Ca2Au2Pb in P4/mbm by r²SCAN => volume 25 Å³/atom; vs experiment: volume 24.72 Å³/atom (293 K, diffraction)
Zr2TiGeO8 in Cmm2 by r²SCAN => static dielectric constant 105
K2ZnSnSe4 in I-4 by r²SCAN+rVV10 => density 4.04 g/cm³, cohesive energy 3.21 eV/atom
cesium graphite (CsC8) in P6/mmm by r²SCAN => density 2.96 g/cm³, energy above competing phases 5 meV/atom, cohesive energy 6.92 eV/atom, states at Fermi level 0.22 per eV per atom